DFT results

According to DFT-PBEsol, Li$_8$HfO$_6$ in R$\bar{3}$ (biaxially strained by +3% in the (0001) plane) has an energy relative to the unstrained cell of 9.592 meV/atom and a mean in-plane stress, positive in tension of 5.609 GPa.

In experiments on ZnGa2Se4 (I-4), a = 5.496, c = 10.99 Å (defect chalcopyrite, 298 K, structure assignment uncertain) and the density is 5.21 g/cm³ (defect chalcopyrite, structure type marked uncertain). At the DFT-PBEsol level, defect chalcopyrite zinc gallium selenide in I$\bar{4}$ shows a lattice constant a of 5.505 Å, a lattice constant c of 10.87 Å, a density of 5.252 g/cm³, a mean distance to the nearest neighbour of 2.427 Å, a shortest distance from Se to its first shell of neighbours of 2.422 Å and a longest distance from Se to its first shell of neighbours of 2.453 Å.

According to vdW-DF-C09, HfZrN$_2$ in Pmmn has a volume of 12 Å³ per atom.

According to DFT-PBE, SnSi$_4$Ge$_5$ in Cm (biaxially strained by +3.6% in the (010) plane) has a lattice constant a of 13.89 Å, a lattice constant b of 3.993 Å, a lattice constant c of 10.27 Å, a density of 3.980 g/cm³, a mean distance to the nearest neighbour of 2.492 Å and a shortest distance from Ge to its first shell of neighbours of 2.468 Å.

At the r2SCAN+D3(BJ)-ATM level, Mg2Cd2CaZnS6 in Cm shows an electron effective mass of 0.25 electron masses.

According to PET-OMat-S (machine-learned potential), Nb3WC2 in Cm has a shear modulus (Hill average) of 100.9 GPa, a Young's modulus (Hill average) of 264.1 GPa, a Poisson's ratio (Hill average) of 0.308, a longitudinal speed of sound in a polycrystal of 6.121 km/s, a transverse speed of sound in a polycrystal of 3.222 km/s and an elastic Debye temperature of 446.6 K.

According to DFT-PBEsol, Mn$_2$PCl in Cm (biaxially strained by +1.2% in the (001) plane) has a density of states within about 0.4 eV of the Fermi level of 0.662 states/eV per atom, a largest spin moment on one atom of 3.245 μB, an energy relative to the unstrained cell of 1.860 meV/atom and a mean in-plane stress, positive in tension of 1.594 GPa.

According to DFT-PBEsol, CaZn$_2$NSb in Pmmm has a volume of 17 Å³ per atom.

At the DFT-PBEsol level, Ga6AlP3As4 in R3m (+2% biaxial strain in the (0001) plane) shows a hole mass (harmonic mean over directions) of 0.145 m_e, an energy relative to the unstrained cell of 8.603 meV/atom and a mean in-plane stress, positive in tension of 3.203 GPa.

According to MACE-MPA-0 (machine-learned potential), FeSb$_2$ (iron diantimonide) in I4/mcm (+1% [001] uniaxial strain) has an energy relative to the unstrained cell of 0.563 meV/atom and a uniaxial stress, positive in tension of 0.922 GPa.

Experiment gives MgZn3O4 (alloy, P63mc) a band gap of 3.83 eV (film, optical absorption). According to DFT-PBE, MgZn3O4 in I-42m (+1.5% biaxial strain in the (001) plane, other dimensions held) has a calculated band gap of 1.2 eV.

At the DFT (r2SCAN) level, MnFe$_2$Pd$_3$ in Pmmm shows a density of states within about 0.2 eV of the Fermi level of 0.527 states/eV per atom, a spin polarisation near the Fermi level of -49.96 % and a largest spin moment on one atom of 3.884 μB.

According to DFT-PBE, fluorite zirconia (P = 2.5 GPa) has a hole mass (harmonic mean over directions) of 0.709 m_e.

At the HSE06@PBE level, InB$_7$N$_8$ in Cm (remark: doubtful: the step to a band edge, which was taken from another method's bands, may not hold here) shows a calculated smallest direct gap of 0.403 eV.

In the lab, BaTiO3 (P4mm) shows an electron mass of 6.5 m_e. At the GLLB-SC level, tetragonal BaTiO3 in P4mm shows an electron effective mass of 0.80 electron masses.

At the DFT-PBEsol level, GaAlN$_2$ in P3m1 (+0.5% [1$\bar{1}$00] uniaxial strain) shows a lattice constant a of 3.157 Å, a lattice constant c of 5.091 Å, a density of 4.729 g/cm³, a mean distance to the nearest neighbour of 1.910 Å, a shortest distance from Al to its first shell of neighbours of 1.899 Å and a longest distance from Al to its first shell of neighbours of 1.909 Å.

According to DFT (LDA), CaZn$_2$Sb$_2$ in P$\bar{3}$m1 (biaxially strained by +1.5% in the (0001) plane) has a strain normal to the (0001) plane of -1.120 %.

According to DFT-PBEsol, LiInO$_2$ (lithium indium oxide) in P4/mmm has a volume of 10 Å³ per atom.

According to LAK, Ag$_3$PS$_4$ (silver thiophosphate) in Pmn2$_1$ has an electron effective mass of 0.27 electron masses.

At the PET-OMat-S (machine-learned potential) level, Sn$_3$SiO$_8$ in Pmmm (biaxially strained by -2% in the (010) plane) shows an energy relative to the unstrained cell of 14.14 meV/atom and a mean in-plane stress, positive in tension of -10.30 GPa.

Experiment gives GaN (F-43m) a highest zone-centre phonon of 552 cm⁻¹. According to DFT-PBEsol, GaN in P63/mmc (remark: without LO-TO splitting) has a highest zone-center phonon of 599 cm⁻¹.

At the rev-vdW-DF2 level, W$_4$S$_3$Se$_4$Te in P3m1 shows a volume of 20 Å³ per atom.

At the PET-OMat-S (machine-learned potential) level, ZrCoNiSi$_2$ in I$\bar{4}$m2 shows a bulk modulus of 167 GPa.

At the PBE+D2 level, NiCuAl$_2$ in P4/mmm (biaxially strained by -3% in the (110) plane) shows a density of states within about 0.2 eV of the Fermi level of 0.234 states/eV per atom and a mean Fermi velocity of 9.063 10⁵ m/s.